At the PBEsol level, Sr2PdGa3 (space group #194) shows a formation energy from the elements of -0.57 eV per atom.
According to PBEsol, NbAu3Ni (space group #15) has a formation energy from the elements of -0.09 eV per atom.
According to SOGGA, K2PdH6 (space group #225) has a formation energy from the elements of -0.27 eV per atom.
At the LDA level, Hf2ZnAl (space group #123) shows a formation energy from the elements of -0.30 eV per atom.
According to PET-OMat-S (machine-learned potential), Zr5In2Sn (space group #139) has a formation energy from the elements of -0.35 eV per atom.
At the MS-B86bl level, Mg3CdGeO6 (space group #160) (remark: doubtful: it includes the strain energy of another functional's geometry) shows a formation energy from the elements of -1.73 eV per atom.
At the BEEF-vdW level, GdAu2Ge2 (space group I4/mmm) (remark: doubtful: it includes the strain energy of another functional's geometry) shows a formation energy from the elements of -0.40 eV per atom.
According to PBEsol, Sc2Pd4ZnIn (space group #12) (C2/m order) has a formation energy from the elements of -0.81 eV per atom.
At the PBEsol level, Mg2MnPN4 (space group #42) shows a formation energy from the elements of -0.70 eV per atom.
At the PET-OMat-S (machine-learned potential) level, HfMn2Cu (space group P4/mmm) shows a formation energy from the elements of 0.08 eV per atom.
According to SCAN+rVV10, gallium selenide (space group #225) has a formation energy from the elements of -0.34 eV per atom. In experiments on GaSe (P-6m2), the formation enthalpy is -159 kJ/mol (298 K).
According to vdW-DF-cx, Ag2Ge4O9 (space group #29) (remark: doubtful: it includes the strain energy of another functional's geometry) has a formation energy from the elements of -1.28 eV per atom.
According to LDA, TiCoNi2Al4 (space group #123) (remark: doubtful: it includes the strain energy of another functional's geometry) has a formation energy from the elements of -0.55 eV per atom.
At the SevenNet-l3i5 (machine-learned potential) level, Y2CN2O2 (space group #164) shows a formation energy from the elements of -2.20 eV per atom.
According to PBEsol, MgZn2SSe2 (space group Imm2) has a formation energy from the elements of -0.90 eV per atom.
According to PBEsol, Y3InN (space group #221) (remark: doubtful) has a formation energy from the elements of -1.14 eV per atom.